First-principles data

When Ga<sub>2</sub>YB<sub>3</sub>N<sub>6</sub> (space group #156) is calculated with PET-MAD-S 1.6 (machine-learned potential) (remark: without LO-TO splitting), the highest optical phonon frequency at Γ is 1181 1/cm.
Measurements on CdTe (F-43m) find a highest zone-centre phonon of 141 cm⁻¹ (Raman scattering). We ran PBE on wurtzite cadmium telluride (space group #186) (remark: without LO-TO splitting) and found that its highest optical phonon frequency at Γ is 135 1/cm.
We ran PBE+D3(BJ) on bismuth oxyselenide (space group #139) (remark: without LO-TO splitting) and found that its highest optical phonon frequency at Γ is 434 1/cm.
We ran PET-OMAD-S (machine-learned potential) on LaZnPO (space group P4/nmm) (-1% biaxial strain in the (100) plane) (remark: without LO-TO splitting) and found that its highest optical phonon frequency at Γ is 402 1/cm.
When the Au-Sc-Zn compound AuScZn<sub>2</sub> (space group #225) is calculated with PET-MAD-S 1.6 (machine-learned potential) (remark: without LO-TO splitting), the highest optical phonon frequency at Γ is 249 1/cm.
When ordered Sc<sub>0.75</sub>Ga<sub>0.25</sub>N (space group #166) (same cell size and shape as Sc<sub>3</sub>InN<sub>4</sub>) is calculated with PBEsol (remark: without LO-TO splitting), the highest optical phonon frequency at Γ is 608 1/cm.
Experiment gives unstrained SiC (3-layer polytype, F-43m) a highest zone-centre phonon of 795 cm⁻¹ (Raman). We ran Tersoff (force field) on SiC (space group Amm2) (+1% biaxial strain in the (001) plane) (remark: doubtful: the result may have an error that comes from the set-up or the analysis; without LO-TO splitting) and found that its highest optical phonon frequency at Γ is 1614 1/cm.
We ran PBE+D3(BJ) on SeS2 (space group C2) (+1% biaxial strain in the (010) plane) (remark: without LO-TO splitting) and found that its highest optical phonon frequency at Γ is 432 1/cm.